crystal  space group  case  theory  remark  result  experiment
rhombohedral PdPtRb4F12  R-3m, No. 166  pressurized to 6 GPa  HSE06@PBE  -  calculated bandgap 3.7 eV  -
trigonal Cd3SeTe2  P3m1, No. 156  -  PET-OMAD-S (machine-learned potential)  -  bulk modulus B 43 GPa  -
KLaZr2O6  Pmm2  at 6 GPa  DFT (PBE)  -  calculated bandgap 3.3 eV  -
orthorhombic CdBaSi2  Amm2, No. 38  -  DFT (PBEsol)  -  density ρ 4.981 g/cm^3; mean nearest-neighbour distance 2.739 Å; lattice parameter along the a axis 3.819 Å; b 4.193 Å; c 12.74 Å; avg. 1NN shell distance (Si site) 2.895 Å  -
cubic ZnTe  -  +3% biaxial strain in (001), no Poisson relaxation  MACE-MPA-0 (machine-learned potential)  -  E(ε) − E(0) 15.55 meV per atom; mean biaxial stress (tension positive) 2.581 GPa  -
YSc2InN4  I-4m2  -1% biaxial strain in the (001) plane  DFT (PBE)  -  E(ε) − E(0) 2.892 meV per atom; mean biaxial stress (tension positive) -3.547 GPa  -
rhombohedral SnMg2SiO6  R3, No. 146  -  DFT (r2SCAN)  doubtful  direction-averaged hole mass mh (harmonic mean) 2.056 m0  -
hexagonal V3Al3N8  P-6, No. 174  under uniaxial strain of +1.6% in the [1-100] direction  DFT (PBEsol)  doubtful  DOS near EF (about ±0.4 eV) 0.166 states/eV per atom  -
rhombohedral AlGa2ScO6  R3, No. 146  uniaxially strained by +1% along [11-20], zero transverse strain  MACE-MPA-0 (machine-learned potential)  -  E(ε) − E(0) 1.085 meV per atom; σ_uniaxial (tensile > 0) 3.395 GPa  -
M'-type TaYO4  -  pressurized to 5 GPa  DFT (PBE)  -  lattice parameter along the a axis 5.111 Å; b 5.425 Å; c 5.298 Å; density ρ 7.598 g/cm^3; mean nearest-neighbour distance 1.981 Å; d_min(Y–first shell) 2.282 Å  TaYO4 (M' monoclinic, P2/c): density 7.55 g/cm³ (lightly doped phosphor); TaYO4 (P2/c): a = 5.11, c = 5.292 Å (XRD, on the paper's own axes)
monoclinic CuLaSTe  P21/c, No. 14  (010) biaxial strain, ε = +1.5%  PBE+D3  -  volume 24 Å³/atom  unstrained CuLaSTe (P21/c): volume 23.46 Å³/atom (153 K, diffraction)
orthorhombic Ti2SrBaO6  Amm2, No. 38  (010) biaxial strain, ε = -0.5%  rigid-ion Morse (force field)  doubtful  E(ε) − E(0) 0.678 meV per atom; mean biaxial stress (tension positive) -1.773 GPa  -
monoclinic SnGe7  Cm, No. 8  -  TPSS  -  calculated bandgap 0.0 eV  SnGe7 (alloy, Fd-3m): band gap 0.44 eV (film, 295 K, micro-photoluminescence peak of the direct band-edge emission)
trigonal AlGa3In2Sb6  P3m1, No. 156  -  SevenNet-0+D3(BJ) (machine-learned potential)  -  c44 13.28 GPa; Poisson's ratio (Voigt–Reuss–Hill average) 0.359; hardness (Vickers, empirical estimate) 2.109 GPa; polycrystalline longitudinal elastic wave velocity vl 3.445 km s⁻¹; transverse elastic wave velocity in the polycrystal 1.613 km s⁻¹; Debye temperature from elastic constants 172.4 K  -
WS2  -  2D sheet  DFT (PBEsol)  -  work function 4.9 eV  -
monoclinic RuPt5Co2Si8  Cm, No. 8  -  MACE-MPA-0 (machine-learned potential)  without LO-TO splitting  highest Γ-point phonon frequency 404 cm^-1  -
zinc-blende SnC  -  -  MS2  -  volume 16 Å³/atom  -
rock-salt MgSe  Fm-3m  -  PBE0@PBE  -  calculated direct band gap 4.251 eV  MgSe (zinc blende, F-43m): band gap 4.05 eV (300 K)
rhombohedral MgSrSe2  R-3m, No. 166  -2.25% biaxial strain in (0001), no Poisson relaxation  DFT (PBEsol)  -  lowest zone-centre optic mode frequency (negative when imaginary) 124.8 cm^-1; ε∞ (isotropic average) 6.224  -
OsAgS3  R3c  +2% biaxial strain in the (0001) plane  DFT (r2SCAN)  -  DOS near EF (about ±0.2 eV) 0.656 states/eV per atom  -
monoclinic AlGaIn2O6  Cm, No. 8  under +6.75% shear between [001] and [010]  DFT (PBEsol)  -  mean nearest-neighbour distance 1.915 Å; d_min(Ga–first shell) 1.928 Å; longest Ga–neighbour distance in the first coordination sphere 2.201 Å  -
MoWTe4  -  2D sheet  DFT (r2SCAN)  -  work function 4.5 eV  -
monoclinic TiSn2HfO8  C2/m, No. 12  -  DFT (PBEsol)  -  average electron effective mass 0.51 m0  -
tetragonal ScSi2NbO8  I-4m2, No. 119  (001) biaxial strain, ε = +3.6%  DFT (PBEsol)  -  volume 11 Å³/atom  -
Co5Cu  P-62m  +2.4% uniaxial strain along [1-100]  DFT (PBEsol)  doubtful  σ_uniaxial (tensile > 0) 6.183 GPa  -
tetragonal Ge2Si  I-4m2, No. 119  (001) biaxial strain, ε = +2%  DFT (LDA)  without LO-TO splitting  highest Γ-point phonon frequency 388 cm^-1  -
monoclinic AlGa5N2P4  Cm, No. 8  under uniaxial strain of -1% in the [010] direction  DFT (PBEsol)  -  lattice parameter along the a axis 13.57 Å; b 3.584 Å; c 8.588 Å; density ρ 4.356 g/cm^3; mean nearest-neighbour distance 2.126 Å; d_min(N–first shell) 1.970 Å  -
hexagonal VLiNBr  P-6m2, No. 187  -  DFT (LDA)  -  DOS near EF (about ±0.2 eV) 0.521 states/eV per atom; spin polarization near EF -15.66 %; maximum local spin moment 0.735 μB  -
hexagonal Ge2Sb2Te5  P-3m1, No. 164  under +3.6% shear between [0001] and [1-100]  rev-vdW-DF2  -  calculated direct band gap 0.271 eV  unstrained Ge2Sb2Te5 (hexagonal, P-3m1): optical gap 0.5 eV
rhombohedral AlGaO3  R-3c, No. 167  pressurized to 2.5 GPa  HSEsol  -  calculated direct band gap 4.805 eV  AlGaO3 (alloy, R-3c): band gap 6.45 eV (film, XPS energy-loss onset)
Sn2RuTaO6  Pmm2  -  MACE-MPA-0 (machine-learned potential)  -  E_form -1.7 eV/atom  -
TiNi martensite  -  (010) biaxial strain, ε = -3%  PET-MAD-S 1.6 (machine-learned potential)  -  E(ε) − E(0) 12.67 meV per atom; mean biaxial stress (tension positive) -5.092 GPa  -